Task: estimate the r2SCAN+D4 result for HgCd5Se2Te4 (space group P3m1).
Answer: calculated E_gap 0.43 eV

Task: estimate the optB88-vdW result for orthorhombic Sn₂Ba₃O₇ (space group Cmmm).
Answer: calculated E_gap 1.90 eV

Task: estimate the HSEsol result for monoclinic AuCaO₂ (space group C2/m).
Answer: calculated E_gap 2.12 eV

Q: What does HSE12s give for Heusler InCu₂Y (space group Fm3̄m)?
A: The calculated E_gap is 0.00 eV.

Q: What does vdW-DF-cx give for hexagonal SnAg₅ (space group P6̄2m) (-1% biaxial strain in the (0001) plane)?
A: The calculated E_gap is 0.00 eV.

Task: estimate the HSEsol result for Mg5Se2Te3 (space group I-4m2).
Answer: calculated E_gap 2.92 eV

Task: estimate the TM result for cubic BiNaRbKF₆ (space group F4̄3m).
Answer: calculated E_gap 4.88 eV

Q: What does HSE06 hybrid DFT give for orthorhombic SnCdCu₂S₂Se₂ (space group Fmm2)?
A: The calculated E_gap is 0.88 eV.

Task: estimate the HSE06 hybrid DFT result for RuO2 (space group Pnnm) (on the lattice of RuN2).
Answer: calculated E_gap 0.00 eV
Measurements on unstrained RuO2 (P42/mnm) find a band gap of 0 eV (a metal, no gap).

Q: What does B1WC give for rhombohedral ordered InP₀.₈As₀.₂ (space group R3m)?
A: The calculated E_gap is 1.01 eV.

Task: estimate the HSE06 hybrid DFT result for tetragonal MoSiSb (space group I4mm).
Answer: calculated E_gap 0.00 eV

Q: What does HLE17 give for monoclinic AuCsO₂ (space group C2/m)?
A: The calculated E_gap is 1.39 eV.

Task: estimate the r2SCAN meta-GGA result for monoclinic SnZnCu₂SeSTe₂ (space group Cm).
Answer: calculated E_gap 0.00 eV

Task: estimate the HSE06 hybrid DFT result for orthorhombic Hg₂Mn₂MgTe₅ (space group Imm2) (remark: not the ground state).
Answer: calculated E_gap 1.14 eV

Task: estimate the HSE06 hybrid DFT result for orthorhombic ordered Zn₀.₂₅Hg₀.₇₅S (space group Amm2).
Answer: calculated E_gap 0.99 eV

Task: estimate the RS-DDH result for rhombohedral AuCs₂Br (space group R3m) (on the lattice of Cs2AuI).
Answer: calculated E_gap 4.46 eV

Task: estimate the HSE06 hybrid DFT result for GaP2 (space group Pa-3).
Answer: calculated E_gap 0.00 eV

Task: estimate the HSE06 hybrid DFT result for monoclinic Au₂Rb₂Cs₂HCl (space group P2/m).
Answer: calculated E_gap 2.78 eV

Task: estimate the HSE06 hybrid DFT result for trigonal IrLiRb₂Br₆ (space group P3̄m1) (+2.4% biaxial strain in the (11-20) plane).
Answer: calculated E_gap 3.20 eV

Q: What does LMBJ give for K2MgGeSe4 (space group I-42m) (+2.4% biaxial strain in the (110) plane)?
A: The calculated E_gap is 2.72 eV.

Task: estimate the r2SCAN0 result for orthorhombic InBiO₃ (space group Pna2₁) (+1.5% biaxial strain in the (010) plane, other dimensions held).
Answer: calculated E_gap 5.29 eV

Task: estimate the SCAN0 result for trigonal LaLi₂AgP₂ (space group P3̄m1) (on the lattice of NaLi2LaP2).
Answer: calculated E_gap 1.78 eV

Task: estimate the GW (G0W0 from r2SCAN) result for alpha-V₂O₅ (space group Pmmn).
Answer: calculated E_gap 3.55 eV
Experiment gives it a band gap of 2.3 eV.

Q: What does rVV10 give for triclinic Cu₂BaGeS₃Se (space group P1) (+2% biaxial strain in the (100) plane)?
A: The calculated E_gap is 0.94 eV.

Task: estimate the HSE06 hybrid DFT result for GaAlAsBi (space group R3m).
Answer: calculated E_gap 0.00 eV

Task: estimate the HSE03 result for cubic Sn₃Rh₄Nb₄Sb (space group P4̄3m) (+1% biaxial strain in the (111) plane, other dimensions held).
Answer: calculated E_gap 0.00 eV

Task: estimate the WC result for Al4PAs3 (space group Amm2).
Answer: calculated E_gap 1.18 eV

Task: estimate the HSE06+D3 result for PdS2Cl6 (space group P-1).
Answer: calculated E_gap 3.08 eV

Q: What does HSE06 hybrid DFT give for triclinic Ga₂CdSe₃Te (space group P1)?
A: The calculated E_gap is 2.13 eV.

Q: What does HSE06 hybrid DFT give for trigonal ZnMo₂ (space group P3̄m1) (on the lattice of Mo2Al)?
A: The calculated E_gap is 0.00 eV.

Task: estimate the DFT (PBEsol) result for orthorhombic TaHfVC₃ (space group Imm2).
Answer: calculated E_gap 0.00 eV

Q: What does r2SCAN meta-GGA give for orthorhombic Pb₂CaTe₃ (space group Immm)?
A: The calculated E_gap is 1.48 eV.